Formula & Space group & Case & Functional & Result & measured \\
\hline
Ba3SbN & P6_3/mmc, #194 & - & r²SCAN & density 5.41 g/cm³; energy above competing phases 37 meV/atom; cohesive energy 3.74 eV/atom & - \\
perovskite ZrBaS3 & - & - & HSE06 & computed least direct gap 1.80 eV; computed band gap with spin-orbit coupling 1.75 eV & band gap 1.73 eV (perovskite, direct, UV-Vis and photoluminescence), band gap 1.7 eV (distorted perovskite, powder, photoluminescence and diffuse reflectance) \\
TbInF4 & P3m1 & (01-11) surface & r²SCAN & surface energy 0.3 J/m² & - \\
Ag3PSe4 & Pmn2_1, #31 & - & HSE06 & computed least direct gap 1.31 eV; density 5.50 g/cm³; energy above competing phases -21 meV/atom & - \\
SrTl2Sb4Si4O20 & P-31m, #162 & - & HSE06 & computed least direct gap 4.42 eV & - \\
Ag3PS4 & Pmn2_1, #31 & - & r2SCAN with the gap of HSE06, with independent particles & highest principal long-wave refractive index 2.51; energy of the single oscillator that stands for its dispersion 5.9 eV & - \\
MoO2F2 & Cmcm, #63 & - & r²SCAN & bulk modulus 29 GPa & - \\
BeTi3B5 & P-62m, #189 & - & r²SCAN & resistivity at 300 K of a square wire 8 nm wide in r2SCAN 20.5 μΩ cm & - \\